DFT-PBEsol predicts that AlZnPdRh (space group P4mm, #99) (+3% uniaxial deformation along [110]) has a lowest ω_opt(Γ) (< 0 if imaginary) of 112.5 1/cm.

HSEsol predicts that Ta2MnVPt4 (space group Cmmm) has a calculated band-gap energy of 0.00 eV.

PET-OMat-S (machine-learned potential) gives ZnAuZrHf (space group P4mm, #99) an isotropic shear modulus μ (Hill approximation) of 27.45 GPa, an E_VRH of 76.15 GPa, a second-order elastic constant C11 of 123.7 GPa, a second-order elastic constant C12 of 98.94 GPa, a second-order elastic constant C13 of 112.0 GPa and a second-order elastic constant C33 of 128.3 GPa.

hybrid DFT (HSE06) gives Y2MnFe3Al4C2 (space group Fmmm) (remark: without LO-TO splitting) a highest Γ-point phonon frequency of 707 1/cm.

DFT-PBEsol gives InGa2Al3Sb6 (space group P3m1) (-1% biaxial strain in the (11-20) plane) a volume per atom of 29.4 Å³/atom.

DFT-PBEsol predicts that AcCsTeSe (space group R3m, #160) (+1% strain along the [112̄0] axis, no transverse cell relaxation) has a static ε_r of 12.2.

DFT (LDA) gives AlAuSe₂ (space group P4₂/m, #84) a hole effective mass m_h* harmonically averaged over directions of 0.524 m_e, an isotropic shear modulus μ (Hill approximation) of 7.94 GPa, an E_VRH of 21.15 GPa, a second-order elastic constant C11 of 25.92 GPa and a second-order elastic constant C12 of 19.40 GPa.

hybrid DFT (HSE06) predicts that AgAs₃ (space group R3̄m, #166) has an electronic density of states near the Fermi level (within about 0.2 eV) of 0.423 states/eV per atom and an average Fermi velocity of 9.684 10⁵ m/s.

DFT-PBEsol gives AlZnCa (space group P4/nmm, #129) (remark: doubtful) a free-carrier plasma energy averaged over all directions of 4.782 eV, a bare in-plane plasma frequency ω_p,ab of 5.497 eV, a free-carrier plasma energy in the c direction of 2.856 eV and a c-axis resistivity scaling figure of merit (ρ_0λ) of 34.38 10⁻¹⁶ Ω m².

rev-vdW-DF2 gives 2H-tin disulfide (space group P3̄m1, #164) (-3% uniaxial deformation along [11̄00]) (remark: without LO-TO splitting) a highest Γ-point phonon frequency of 336 1/cm. Experiment gives unstrained SnS2 (P-3m1) a highest zone-centre phonon of 339 cm⁻¹ (single crystal, room-temperature far-infrared reflectivity).

DFT (LDA) predicts that WMoO₃ (space group R3c, #161) (remark: doubtful: it includes the strain energy of another functional's geometry) has a heat of formation of -2.08 eV atom⁻¹.

DFT (LDA) gives Ba₂B₂S₅ (space group P1, #1) (remark: doubtful: it includes the strain energy of another functional's geometry) a heat of formation of -1.26 eV atom⁻¹.

DFT (r2SCAN) predicts that Al₄PBiSb₂ (space group P4̄m2, #115) has a hole effective mass m_h* harmonically averaged over directions of 0.187 m_e.

hybrid DFT (HSE06) predicts that Zn₂Ni₃W (space group P4/mmm, #123) (remark: doubtful: it includes the strain energy of another functional's geometry) has a heat of formation of -0.10 eV atom⁻¹.

WC gives Al2AsSb (space group P-4m2) a calculated E_g^dir of 0.690 eV.

MS-PBEl gives AgGaSe2 (space group P3m1) a volume per atom of 25.9 Å³/atom. Measurements on AgGaSe2 (I-42d) find a volume of 24.26 Å³/atom (diffraction).

hybrid DFT (HSE06) gives Ga₃CuAs₂Se₂ (space group P4̄m2, #115) (at 4.5 GPa) a relative volume change of -5.587 %.

BEEF-vdW predicts that VWGe₂Si₂ (space group Cm, #8) has an electronic density of states near the Fermi level (within about 0.2 eV) of 0.357 states/eV per atom.

r²SCAN+SOC gives ordered VMo₀.₂₅W₀.₇₅ (space group Fmmm, #69) a heat of formation of -0.07 eV atom⁻¹.

rVV10 gives Sc2TaZn6 (space group P6/mmm) an electronic density of states near the Fermi level (within about 0.2 eV) of 0.564 states/eV per atom.

DFT-PBEsol gives Nb₂TiCN₂ (space group Cm, #8) a speed of sound (longitudinal, polycrystalline) of 8.525 km s⁻¹, a S-wave velocity of the polycrystalline material of 4.855 km s⁻¹ and a Debye temperature derived from elastic moduli of 733.2 K.

r²SCAN-L predicts that AuMgSb (space group F4̄3m, #216) has an electronic density of states near the Fermi level (within about 0.2 eV) of 0.157 states/eV per atom and an average Fermi velocity of 6.278 10⁵ m/s.

DFT-PBEsol gives MoBa₃O₆ (space group C2/m, #12) a heat of formation of -2.68 eV atom⁻¹.

HSE06+D3(BJ) predicts that TaS₂ (tantalum disulfide) (space group R3̄m, #166) (-2.4% biaxial (0001) strain at constant perpendicular cell length) has an electronic density of states near the Fermi level (within about 0.2 eV) of 0.356 states/eV per atom, an average Fermi velocity of 7.148 10⁵ m/s, a strain-induced change in total energy of 16.90 meV/atom and a mean biaxial stress (tension positive) of -6.358 GPa.

DFT-PBEsol gives ordered BaS₀.₅Se₀.₅ (space group P4/mmm, #123) a lowest ω_opt(Γ) (< 0 if imaginary) of 56.35 1/cm, an ε_∞ (isotropic average) of 5.244, an isotropic average of the lattice thermal conductivity tensor at room temperature of 4.461 W/mK, a κ_L perpendicular to c at room temperature of 4.489 W/mK, a c-axis lattice thermal conductivity at room temperature of 4.405 W/mK and a directionally averaged lattice thermal conductivity at room temperature without isotope scattering of 4.493 W/mK.

DFT-PBEsol gives MgZn3Te4 (space group Amm2) (remark: doubtful) a static ε_r of 10.7.

rev-vdW-DF2 gives Ti₂InC (space group R3m, #160) a calculated band-gap energy of 0.00 eV. In the lab, Ti2InC (P63/mmc) shows a band gap of 0 eV (a metal, no gap).

DFT-PBEsol predicts that ZnNiRhCa₂ (space group Imm2, #44) (at 3 GPa) has a lowest ω_opt(Γ) (< 0 if imaginary) of 113.9 1/cm.

HSE12 predicts that MoSi2-type AlAu₂ (biaxial ε_∥ = +1%, (001) plane) has a calculated band-gap energy of 0.00 eV. Measurements on unstrained AlAu2 (phase not stated) find a band gap of 0 eV (metallic, no gap).

hybrid DFT (HSE06) predicts that AgRuMo₆ (space group Pm3̄, #200) has an electronic density of states near the Fermi level (within about 0.2 eV) of 0.748 states/eV per atom.

HSE06+D3(BJ) predicts that ordered Al₀.₇₅In₀.₂₅OCl (space group Fmm2, #42) has a compression modulus of 51 GPa.

DFT-PBEsol predicts that SnCaAg₂S₄ (space group I4̄2m, #121) has a heat of formation of -0.69 eV atom⁻¹.